Calculated properties

compound; space group; system; theory; result; experiment
YRu2Ge2; I4/mmm; -; r2SCAN; volume 17.6 Å³/atom; volume 17.56 Å³/atom (diffraction)
MnPd4Bi; C2/m; -; r2SCAN; "shear modulus 27.4 GPa; Young's modulus 77.1 GPa; Poisson ratio 0.41; density 11.5 g/cm³; hydrostatic bulk modulus 135 GPa; universal anisotropy index 2.7"; -
KNpO4; P21/c; -; r2SCAN; "calculated least direct gap 1.55 eV; calculated band gap with spin-orbit coupling 1.09 eV"; -
Cu3In3Ta2S8; C2; -; HSE06; calculated band gap 2.68 eV; -
Rb3K3MgI8; R-3m; -; r2SCAN+rVV10; "energy above hull 31 meV/atom; cohesive energy 2.83 eV/atom; density 3.33 g/cm³; formation energy with spin-orbit coupling -1.565 eV/atom"; -
Mn4CoRu; Cmmm; -; r2SCAN; "mean Bader charge (Mn) 0.27 e; mean Bader charge (Co) -0.26 e; mean Bader charge (Ru) -0.83 e"; -
GdMn3V4O12; R-3; -; r2SCAN+U; "mean Bader charge (Gd) 2.16 e; mean Bader charge (Mn) 1.73 e; mean Bader charge (V) 2.01 e; mean Bader charge (O) -1.28 e"; -
Hf2Pd3Cu3; R32; -; r2SCAN; "field gradient Vzz (Hf) 5.47 ×10²¹ V/m²; field gradient's asymmetry (Hf) 0.00; quadrupole coupling size (Hf) 446 MHz; highest NQR line (Hf) 95.5 MHz; field gradient Vzz (Pd) 5.08 ×10²¹ V/m²; field gradient's asymmetry (Pd) 0.50"; -
Rb4La3YS8; R-3m; -; r2SCAN+SOC; "valence spin splitting 0.00 meV; valence spin splitting coefficient α 0.00 eV Å; conduction spin splitting 0.00 meV; conduction spin splitting coefficient α 0.00 eV Å"; -
Rb2SnVI6; Fm-3m; -; HSE06; calculated band gap 2.99 eV; -
Ca2TiPt3Ge4; P-4m2; -; r2SCAN; "colour CIELAB (L*) 80; colour CIELAB (a*) -3; colour CIELAB (b*) 9; colour CIELAB (C*) 10"; -
BaLaMnSe4; Cmcm; -; r2SCAN+rVV10; volume 26.8 Å³/atom; -
BaAc2Tl3; P4/mmm; -; r2SCAN; "colour CIELAB (L*) 85; colour CIELAB (a*) -2; colour CIELAB (b*) 6; colour CIELAB (C*) 6"; -
InMoSbO6; P42nm; -; r2SCAN; "nearest neighbours (Sb–O) 1.99 Å; nearest neighbours (Mo–O) 2.01 Å; nearest neighbours (In–O) 2.12 Å"; -
Ti3AsN; Cmcm; -; r2SCAN; "field gradient Vzz (As) -2.77 ×10²¹ V/m²; field gradient's asymmetry (As) 0.68; quadrupole coupling size (As) 20.8 MHz; highest NQR line (As) 11.2 MHz; field gradient Vzz (N) -1.45 ×10²¹ V/m²; field gradient's asymmetry (N) 0.84"; -
Pd8Bi2P; Immm; -; r2SCAN; "field gradient Vzz (Bi) -25.0 ×10²¹ V/m²; field gradient's asymmetry (Bi) 0.59; quadrupole coupling size (Bi) 255 MHz; highest NQR line (Bi) 41.2 MHz; field gradient Vzz (P) 5.84 ×10²¹ V/m²; field gradient's asymmetry (P) 0.26"; -
Zr2Pt2AlSb; I-42d; -; r2SCAN; bulk modulus 144 GPa; -
C7H7NO4S; P21/c; -; HSE06; "calculated least direct gap 3.87 eV; calculated band gap with spin-orbit coupling 3.87 eV"; -
Si; Cmcm; -; r2SCAN; mean electron effective mass 0.99 m_e; Si (phase not stated): electron mass 0.19 m_e (lowest value of the anisotropic mass)
V5WRu4; P4/mmm; 99Ru Mössbauer spectrum; r2SCAN; mean isomer shift against Ru metal 0.07 mm/s; -
BaMnGe; P4/nmm; -; r2SCAN; net magnetic moment 0.00 μB/atom; -
Sr2NiGa3Ge4; P-4m2; -; r2SCAN; "electrons per atom (filled shells, Ge 4s) 1.4; band centre from the Fermi level (filled shells, Ge 4s) -8.71 eV; electrons per atom (filled shells, Ge 4p) 3.0; band centre from the Fermi level (filled shells, Ge 4p) -3.50 eV"; -
RbSrZnBr5; C2/c; -; r2SCAN+rVV10; volume 36.2 Å³/atom; -
Ca2MnPt3; R-3m; -; r2SCAN; "states at Fermi level with spin-orbit coupling 0.45 per eV per atom; cohesive energy with spin-orbit coupling 4.73 eV/atom"; -
Cs2KGaAs2; Ibam; -; r2SCAN+rVV10; "energy above hull 0.0 meV/atom; cohesive energy 2.57 eV/atom; density 4.29 g/cm³"; -
Ba5Al5Sb; P-6m2; -; r2SCAN; "sunlight absorbed by an opaque piece 49 %; daylight through a 10 nm film 28 %; width of hyperbolic range 0.00 eV; mean interband ε2 from 800 to 2500 nm 23"; -
NiAl2Si; P-3m1; -; r2SCAN; "width of hyperbolic range 0.00 eV; mean interband ε2 from 800 to 2500 nm 19"; -
La2RuCu3; Cm; -; r2SCAN; "elastic constant (C11) 74.9 GPa; elastic constant (C12) 63.1 GPa; elastic constant (C13) 57.5 GPa; elastic constant (C22) 136 GPa; elastic constant (C23) 72.1 GPa; elastic constant (C33) 97.2 GPa"; -
LuNb6Cl18; R-3; -; HSE06; calculated band gap 0.64 eV; -
Rb2USb2S6; C2/m; -; r2SCAN+rVV10; "mean Bader charge (Rb) 0.82 e; mean Bader charge (U) 2.10 e; mean Bader charge (Sb) 1.31 e; mean Bader charge (S) -1.06 e"; -
LiGe2MoO6; C2/c; -; HSE06; sizes of the largest moments within atomic spheres (Mo) 1.66 μB; -
Cu6Zn6In; Immm; -; r2SCAN; "plasma frequency 5.62 eV; rms Fermi velocity 9.41 ×10⁵ m/s; resistivity times mean free path 15.5 ×10⁻¹⁶ Ω m²; lowest plasma frequency 5.05 eV; highest plasma frequency 6.09 eV; resistivity times mean free path along best axis 13.8 ×10⁻¹⁶ Ω m²"; -